When rubidium niobate (RbNbO3) [#99] is calculated with GGA-PBEsol (remark: doubtful: the cells may differ in a second way, such as a distortion that only some of them made, so their differences needn't come from the stated change), the volume is 15.9 Å³/atom. As measured, RbNbO3 (P-1) has a volume of 17.27 Å³/atom (diffraction).

We ran PET-OMat-S (machine-learned potential) on BAl5N5P [P3m1] (+0.8% uniaxial strain along [0001]) and found that its volume is 11.0 Å³/atom.

When Ba2RuNbO6 [#123] (+3% biaxial strain in the (001) plane) is calculated with SevenNet-l3i5 (machine-learned potential), the volume is 14.5 Å³/atom.

When FePb2TaO6 [#12] is calculated with MACE-MPA-0 (machine-learned potential), the volume is 13.3 Å³/atom.

We ran GGA-PBEsol on Hf2WMoN4 [#12] (at 1.5 GPa) and found that its volume is 10.6 Å³/atom.

We ran rigid-ion Morse (force field) on MgZn3O4 [I-42m] (+1.5% biaxial strain in the (100) plane) and found that its volume is 11.8 Å³/atom.

When potassium hexachlorotungstate(IV) (K2WCl6) [#225] is calculated with GGA-PBEsol, the volume is 25.3 Å³/atom.

We ran rigid-ion Morse (force field) on Mg4SnSiO8 [#216] and found that its volume is 10.8 Å³/atom.